Simulation summary

SnY3N (space group Pm-3m, cubic) by DFT-r2SCAN => volume 22.0 A^3/atom
ScMg2S3 (space group C2/m, monoclinic) by DFT-r2SCAN => volume 17.8 A^3/atom
12R-AlNaCs2F6 by DFT-r2SCAN => volume 16.3 A^3/atom; vs measured: volume = 16.46 Å³/atom (diffraction)
NbSeS2 (space group P21/m) by r2SCAN+rVV10 => volume 19.2 A^3/atom
ReTc3 (space group P63/mmc) by DFT-r2SCAN => volume 14.3 A^3/atom
Hg4ScH3 (space group P3m1, trigonal) by DFT-PBEsol => volume 16.5 A^3/atom
GaLi3F6 (space group Cm, monoclinic) by DFT-r2SCAN => volume 10.2 A^3/atom; vs measured: GaLi3F6 (C2/c): volume = 10.22 Å³/atom (293 K, diffraction)
Hf2BaSe4 (space group P2/m, monoclinic) by r2SCAN+rVV10 => volume 27.3 A^3/atom
AlBiCl6 (space group R-3, rhombohedral) by r2SCAN+rVV10 => volume 23.9 A^3/atom; vs measured: AlBiCl6 (P21/c): volume = 29.79 Å³/atom (diffraction)
LaLi3Sb2 (space group P-3m1, trigonal) by r2SCAN+rVV10 => volume 22.9 A^3/atom
Ge4HBr3·2H2O (space group P1, triclinic) by r2SCAN+rVV10 => volume 18.6 A^3/atom
Cs6Te2ClF (space group Fm-3m, cubic) by r2SCAN+rVV10 => volume 44.0 A^3/atom
SnKCl3 (space group P-31m, trigonal) by r2SCAN+rVV10 => volume 34.3 A^3/atom
Ga3InAsP3 (space group Amm2, orthorhombic) by r2SCAN+rVV10 => volume 22.0 A^3/atom
ZnSr2As2 (space group Ibam, orthorhombic) by r2SCAN+rVV10 => volume 26.6 A^3/atom
PtIrLi2 (space group Pmm2, orthorhombic) by r2SCAN+rVV10 => volume 13.2 A^3/atom
BeZnSe2 (space group Pmc2_1, orthorhombic) by DFT-HSE06 => volume 19.9 A^3/atom
SnO (space group P21/c) by DFT-HSE06 => volume 21.0 A^3/atom; vs measured: SnO (P4/nmm): volume = 17.46 Å³/atom (diffraction)
FePTe (space group P2_1/c, monoclinic) by DFT-r2SCAN => volume 16.6 A^3/atom
Ti3CO (space group R3m, rhombohedral) by DFT-r2SCAN => volume 11.5 A^3/atom
Al2Ru2Ta (space group I4/mmm, tetragonal) by DFT-PBEsol => volume 14.3 A^3/atom
CdBaOS (space group P6_3mc, hexagonal) by DFT-r2SCAN => volume 23.9 A^3/atom
Zn3Li3PTe3 (space group Cmc2_1, orthorhombic) by DFT-HSE06 => volume 23.0 A^3/atom
BeLiI3 (space group C2/m, monoclinic) by r2SCAN+rVV10 => volume 32.4 A^3/atom